RhTe6Br3 (R-3c): calculated and measured properties

### Lattice constant a
| source | value | notes |
|---|---|---|
| experiment | 14.619 Å | single crystal, 293 K, single-crystal X-ray diffraction |
| r2SCAN+D3(BJ) | 14.78 Å | calculated |

### Lattice constant c
| source | value | notes |
|---|---|---|
| experiment | 9.777 Å | single crystal, 293 K, single-crystal X-ray diffraction |
| r2SCAN+D3(BJ) | 9.816 Å | calculated |